{"compound": "Si1 Ti1", "space_group": "Cmmm", "method": "DFT-PBEsol", "volume [Å³ per atom]": 14.2}
{"compound": "ordered Na0.5Li0.5H", "space_group": "P4/mmm", "method": "PET-MAD-S 1.6+D3(BJ) (machine-learned potential)", "volume [Å³ per atom]": 10.6}
{"compound": "hexagonal LaCl3", "space_group": "P63/m", "method": "PET-OMat-S+D3(BJ) (machine-learned potential)", "volume [Å³ per atom]": 26.1}
{"compound": "WAlBi", "space_group": "I4mm", "method": "PET-MAD-S 1.6 (machine-learned potential)", "volume [Å³ per atom]": 18.7}
{"compound": "Al1 As1 B1 N1", "space_group": "P-6m2", "method": "PBE+D3(BJ)", "volume [Å³ per atom]": 14.9}
{"compound": "Na6ZnGe2", "space_group": "C2/m", "method": "DFT-PBEsol", "volume [Å³ per atom]": 24.6}
{"compound": "niningerite (MgS)", "method": "PET-OMAD-S (machine-learned potential)", "volume [Å³ per atom]": 17.4, "experiment": "volume = 17.61 Å³/atom (diffraction)"}
{"compound": "Ba1 O6 Sr1 Zr2", "space_group": "R3m", "method": "DFT-PBEsol", "volume [Å³ per atom]": 14.4}
{"compound": "Ga3 In1 S3 Te1", "space_group": "P3m1", "method": "PBE+D3(BJ)", "volume [Å³ per atom]": 24.9}
{"compound": "BN", "space_group": "P-6m2", "method": "rVV10", "volume [Å³ per atom]": 9.1, "experiment": "BN (F-43m): volume = 5.91 Å³/atom (diffraction)"}
{"compound": "Co1 Fe1 Ni1", "space_group": "Imm2", "method": "MEAM (force field)", "volume [Å³ per atom]": 11.4}
{"compound": "ZrTe", "space_group": "P-6m2", "method": "DFT-PBE", "volume [Å³ per atom]": 24.3, "experiment": "volume = 23.68 Å³/atom (diffraction)"}
{"compound": "CaSeO4", "space_group": "I41/a", "method": "DFT-PBEsol", "volume [Å³ per atom]": 12.3}
{"compound": "L12 Ag3Au", "space_group": "Pm-3m", "method": "WC", "volume [Å³ per atom]": 16.8}
{"compound": "Ba2PbHfO6", "space_group": "Fm-3m", "method": "optB88-vdW", "volume [Å³ per atom]": 15.6}
{"compound": "rutile MgF2", "space_group": "P42/mnm", "method": "DFT (LDA)", "volume [Å³ per atom]": 10.4, "experiment": "volume = 10.73 Å³/atom (diffraction)"}
{"compound": "Cd12S9TeSe2", "space_group": "P31m", "method": "Stillinger-Weber (force field)", "volume [Å³ per atom]": 26.0}
{"compound": "SnO2", "space_group": "P3221", "method": "DFT-PBEsol", "volume [Å³ per atom]": 16.5, "experiment": "SnO2 (P42/mnm): volume = 11.92 Å³/atom (diffraction)"}
{"compound": "In3Al2PAs4", "space_group": "Cm", "method": "PET-OMAD-S (machine-learned potential)", "volume [Å³ per atom]": 25.4}
{"compound": "Na8 O12 Sn3 Ti1", "space_group": "C2", "method": "MACE-MPA-0 (machine-learned potential)", "volume [Å³ per atom]": 12.3}
{"compound": "Cd1 Mg2 O2 Te2 Zn1", "space_group": "Pm", "method": "SevenNet-0 (machine-learned potential)", "remark": "doubtful: it relaxed to a cell whose proportions differ from the given one's by over 8%", "volume [Å³ per atom]": 21.8}
{"compound": "zincblende GaN", "method": "DFT-PBE", "volume [Å³ per atom]": 11.8, "experiment": "GaN (P63mc): volume = 11.52 Å³/atom (diffraction)"}
{"compound": "W3Mo2", "space_group": "Fmmm", "method": "DFT-PBEsol", "volume [Å³ per atom]": 15.6}
{"compound": "CaF2-type PtAl2", "method": "PET-OMat-S (machine-learned potential)", "volume [Å³ per atom]": 17.6, "experiment": "volume = 17.20 Å³/atom (diffraction)"}